Simulation summary

With LAK, we obtain for La2TiFeO6 (space group Fm-3m, #225) (remark: doubtful: it includes the strain energy of another functional's geometry) an energy of formation of -3.22 eV per atom.
Calculations on a 2D form of Sb2SeTe2 with GGA-PBE yield a lattice constant a of 4.231 Å, a mean distance to the nearest neighbour of 3.008 Å, a height between the outermost atoms of 7.098 Å, a shortest distance from Te to its first shell of neighbours of 3.001 Å and a longest distance from Te to its first shell of neighbours of 3.001 Å.
Calculations on HfGeZr2Se8 (space group P-42m, #111) with SevenNet-l3i5 (machine-learned potential) yield an elastic constant C44 of 10.11 GPa.
With GFN1-xTB (tight binding), we obtain for GeSi5C6 (space group Cm, #8) a mean electron mass of 0.42 electron masses.
With GGA-PBE, we obtain for K2NaFeF6 (space group Fm-3m, #225) a volume of 15.1 Å³ per atom.
With LDA, we obtain for Ni5Cu3In4 (space group P3m1, #156) (+2% [0001] uniaxial strain, lateral dimensions fixed) a computed band gap of 0.00 eV.
Calculations on CuAu3 (space group Pm-3m, #221) with LDA+SOC (remark: doubtful) yield a density of states within about 0.2 eV of the Fermi level of 0.276 states/eV per atom and a mean Fermi velocity of 8.457 10⁵ m/s.
With SevenNet-l3i5 (machine-learned potential), we obtain for Hf4N3 (space group I4/mmm, #139) ((001) plane strained biaxially by -1%) a volume of 13.2 Å³ per atom.
Calculations on wurtzite CdSe (space group P63mc) with PBE0 yield a computed band gap of 2.00 eV. Measurements on it find a band gap of 1.74 eV (300 K).
With LDA, we obtain for ordered Sn0.125Si0.375Ge0.5 (space group Amm2, #38) (applied [100]–[001] shear of +2.4%) an energy relative to the unstrained cell of 2.187 meV/atom and a shear stress of 1.295 GPa.
With PET-OMat-S (machine-learned potential), we obtain for YbSi (space group Cmcm, #63) ((100) plane strained biaxially by +3%) a volume of 21.3 Å³ per atom.
With GGA-PBE, we obtain for ordered K0.5Li0.5Te (space group P63/mmc, #194) (pressure: 1.5 GPa) a volume of 33.0 Å³ per atom.
Calculations on CoCuAl (space group Pm, #6) with PBE+D2 (remark: doubtful: it includes the strain energy of another functional's geometry) yield an energy of formation of -0.09 eV per atom.
With MACE-MPA-0 (machine-learned potential), we obtain for SnPbS2 (space group P4/mmm, #123) (applied [110]–[001] shear of +4.5%) an energy relative to the unstrained cell of 2.268 meV/atom and a shear stress of 0.620 GPa.
With r²SCAN, we obtain for ScGaGeSiO7 (space group P1, #1) ((001) plane strained biaxially by -3%) a computed smallest direct gap of 4.763 eV.
Calculations on zinc-blende ZnTe ((001) plane strained biaxially by +1%) with GGA-PBE yield a lowest optical phonon at the zone centre (negative if imaginary) of 182.3 cm⁻¹.
With r2SCAN+D3(BJ), we obtain for trigonal Se (pressure: 6 GPa) a computed smallest direct gap of 0.402 eV. Measurements on Se (P3221) at ambient pressure find a smallest direct gap of 1.95 eV (at an unstated temperature).
Calculations on BaO2 (space group Cmmm, #65) with MACE-MPA-0 (machine-learned potential) (remark: doubtful: it relaxed to a cell whose proportions differ from the given one's by over 8%) yield an energy of formation of -1.89 eV per atom. Experimentally, BaO2 (tetragonal, I4/mmm) has a formation enthalpy of -630 kJ/mol (298 K).
With SevenNet-l3i5 (machine-learned potential), we obtain for SrCaRu2O6 (space group Imm2, #44) a lowest optical phonon at the zone centre (negative if imaginary) of 30.94 cm⁻¹.
Calculations on AgGaSeS (space group I212121) with LDA yield a mean electron mass of 0.07 electron masses.
Calculations on HfZrTi2O8 (space group Cmm2) (-1% uniaxial strain along [100]) with PET-MAD-S 1.6 (machine-learned potential) yield an energy relative to the unstrained cell of 1.451 meV/atom and a uniaxial stress, positive in tension of -4.078 GPa.
With LDA, we obtain for MoO3 (space group Cmcm) (remark: doubtful: it includes the strain energy of another functional's geometry) an energy relative to the P21/m structure of 20.03 meV/atom.
With HSE06@PBE, we obtain for GeSi2O6 (space group C2, #5) ((001) plane strained biaxially by -3%) a computed band gap of 6.76 eV.
With PBE+D3(BJ), we obtain for a sheet of Hf2SSe3 a mean distance to the nearest neighbour of 2.607 Å, a height between the outermost atoms of 9.203 Å, a lattice constant a of 3.698 Å, a lattice constant b of 6.399 Å and a mean distance from the Hf site to its 6 nearest neighbours of 2.641 Å.